Calculated properties

At the rVV10 level, a 2D sheet of ZrSn₂S₅Se (#8) (1 layer) shows an electron effective mass m* of 0.74 m_0.

According to r2SCAN meta-GGA, a (112̄0)-oriented AgInSn surface (#160) (8.4 Å film) has a DOS near EF (about ±0.2 eV) of 0.351 states/eV per atom.

At the PBEsol+D3 level, Al on the Si site (site 2 of 3) in beta′-Mg₉Si₅ (1 in 10) shows a DOS near EF (about ±0.4 eV) of 0.217 states/eV per atom.

At the HISS level, a (110)-oriented ordered CoGa₀.₇₅Al₀.₂₅ surface (#123) (10.0 Å film) shows a work function of 4.74 eV.

At the DFT (PBEsol) level, Co₅Te₆ (#148) shows a formation energy per atom of -0.17 eV/atom.

According to DFT (PBEsol), LaIr₂GaGe (#129) has a computed energy gap of 0.00 eV.

At the r2SCAN+SOC level, Sc on the La site in LaPd₄Al (#65) (1 in 6) shows a DOS near EF (about ±0.4 eV) of 0.361 states/eV per atom.

At the optB86b-vdW level, stishovite (silica) (#136) shows a computed max. energy gap near EF of 5.785 eV and a computed electronic gap between occupied and empty levels of 5.785 eV. Measurements on SiO2 (P42/mnm) find an optical gap of 8.75 eV (single crystal, 290 K, optical absorption threshold).

According to PBEsol+DMFT, Ta₃MoSi₂C₆ (#156) has a largest persistent d-electron local moment in the paramagnet of 0.282 Bohr magnetons and a maximum short-time (τ = 0) d-shell moment of 1.750 Bohr magnetons.

At the PET-MAD-S 1.6 (machine-learned potential) level, La2Pd3Pt9Sb2 (I4/mmm) shows a speed of sound (shear waves, polycrystal) of 1.828 km s⁻¹ and an elastic-constant Debye temperature TD of 235.1 K.

According to HSE12s, a neutral Ir-on-Zr antisite in ZrTaIr₂ (#123) (32-atom cell) has a DOS near EF (about ±0.4 eV) of 0.610 states/eV per atom.

At the HSE03 level, HfPd5Cu2 (C2/m) shows a DOS near EF (about ±0.4 eV) of 0.222 states/eV per atom.

According to DFT-LDA, a (100)-oriented Ti₆Ni₂N surface (#12) (10.1 Å film) has a DOS near EF (about ±0.2 eV) of 1.228 states/eV per atom.

At the TM level, K2BiSbS2Se2 (Cm) (remark: doubtful: it includes the strain energy of another functional's geometry) shows an E_mix (ref. KBiSSe and KSbSSe, both Cm) of 2.297 meV per atom.

At the r2SCAN+D3(BJ)-ATM level, the (010) surface of Cu2CdSiS3Se (Cm) (15.5 Å film) shows a computed lowest direct bandgap of 1.554 eV.

At the HSE12 level, the (10-10) surface of Sc6PtTe2 (P-62m) (13.4 Å film) shows a computed energy gap of 0.00 eV.

At the r2SCAN meta-GGA level, a neutral Al-on-As antisite (site 3 of 5) in In4Al4As5Sb3 (Cm) (32-atom cell) shows a mean outward relaxation of the nearest neighbours around the defect of 0.017 Å and a maximum host-atom displacement Δr_max of 0.183 Å.

According to DFT-LDA, P on the S site in Pb₂CdS₂Se (#139) (25% P) has a computed electronic gap between occupied and empty levels of 0.000 eV.

At the GAM level, a film, in (110) orientation, of NbPt₂ (about 10 Å thick, with Ti for the outermost Nb) shows a work function of 4.55 eV.

According to PET-MAD-S 1.6 (machine-learned potential), La₄PoTe₃ (#221) has a mean atomic volume of 34.2 Å³ per atom.

At the r2SCAN+SOC level, a (101̄0)-oriented Sc₃Ru₂PdIn₃ surface (#189) (19.8 Å film) shows a DOS near EF (about ±0.2 eV) of 0.684 states/eV per atom.

According to r2SCAN+D4+SOC, a neutral Te vacancy in SbTeBr (C2/m) (36-atom cell, from the pure elements) (remark: doubtful: it includes the strain energy of another functional's geometry) has a formation energy E_f of 1.22 eV.

At the HSE06 hybrid DFT level, Mn₂Fe₅Co (#107) shows a net magnetic moment μ of 2.80 Bohr magnetons per atom.

According to DFT (PBEsol), a neutral Ba vacancy defect in ordered Ba₀.₂₅Ca₀.₇₅Se (#123) (32-atom cell) has a computed max. energy gap near EF of 2.046 eV and a computed electronic gap between occupied and empty levels of 0.000 eV.

At the DFT (PBEsol) level, Ba₂Pb₂HfZr₃O₁₂ (#115) shows a formation energy per atom of -2.94 eV/atom.

According to SOGGA, K₂SrCr₂O₈ (#166) has a mean atomic volume of 14.7 Å³ per atom.

According to r2SCAN meta-GGA, a (112̄0)-oriented alpha-gallium oxide surface (#167) (10.0 Å film) has a VBM depth below vacuum of 7.42 eV.

At the r2SCAN meta-GGA level, SrAu₂P (#119) shows a DOS near EF (about ±0.2 eV) of 0.463 states/eV per atom, an average electron speed at the Fermi level of 4.103 10⁵ m/s, a shear modulus (VRH average) of 20.74 GPa, a Young's modulus (Voigt–Reuss–Hill average) of 57.25 GPa, an elastic stiffness c11 of 165.3 GPa and an elastic stiffness c12 of 34.43 GPa.

At the r2SCAN meta-GGA level, Nb on the Ta site in TaMoCo₅Pt (#38) (1 in 4) shows a lattice parameter a of 4.236 Å, a lattice constant b of 5.261 Å, a c of 8.907 Å, an avg. dopant–NN distance (12 neighbors) of 2.616 Å and a volumetric strain based on volume per atom of 0.052 %.

At the HSE06 hybrid DFT level, a neutral Al vacancy defect (4-fold site) in NiZn₂Al₆ (#157) (27-atom cell) shows a DOS near EF (about ±0.4 eV) of 0.315 states/eV per atom.

According to WC, Sc5GaN6 (P4/mmm) (remark: doubtful: it includes the strain energy of another functional's geometry) has a formation energy per atom of -1.76 eV/atom.

According to HSE06 hybrid DFT, Ge on the Si site (next to 6 Ni, 1 Ru and 6 Si) in RuNi₃Si₄ (#146) (1 in 16) has a substitution energy E_sub of 0.66 eV.